Simulation summary

ZrTaBa₂O₆ (P4/mmm, #123), P = 2.5 GPa by CHGNet 0.3.0 (machine-learned potential) -> V/N 15 Å3/atom
CLYC (YLiCs₂Cl₆) by HSE06+D3(BJ) -> calculated band gap 6.4 eV; vs measured: band gap = 7.5 eV (estimate from optical spectroscopy)
NbAg₃S₄ (P4̄3m, #215) by DFT (PBE) -> hole effective mass (harmonic mean over directions) 0.807 mₑ, VRH shear modulus G 11.64 GPa, VRH Young's modulus 29.71 GPa, elastic stiffness coefficient c11 50.11 GPa, elastic stiffness coefficient c12 8.24 GPa
Sr2ZrSnO6 (I4/m), +1.5% biaxial strain in the (100) plane, other dimensions held by rigid-ion Morse (force field) -> energy relative to the unstrained structure 7.127 meV per atom, direction-averaged in-plane stress σip (positive for tension) 5.319 GPa
YNiSi3 (Cmmm) by DFT (PBEsol) -> V/N 16 Å3/atom; vs measured: YNiSi3 (Amm2): volume = 16.59 Å³/atom (diffraction)
NbVO₄ (Cmmm, #65) by DFT (PBE) -> V/N 11 Å3/atom
Zn₂LiNa₃S₄ (Imm2, #44) by MACE-MPA-0 (machine-learned potential) -> V/N 21 Å3/atom
defect chalcopyrite Ga₂HgSe₄ by DFT (PBE) -> elastic stiffness coefficient c33 47.89 GPa, elastic stiffness coefficient c44 25.75 GPa, Poisson's ratio from the Hill-averaged bulk and shear moduli 0.254, longitudinal wave velocity of the polycrystalline aggregate 3.114 km s⁻¹, isotropic aggregate VS 1.787 km s⁻¹, Debye temperature from elastic constants 196.7 K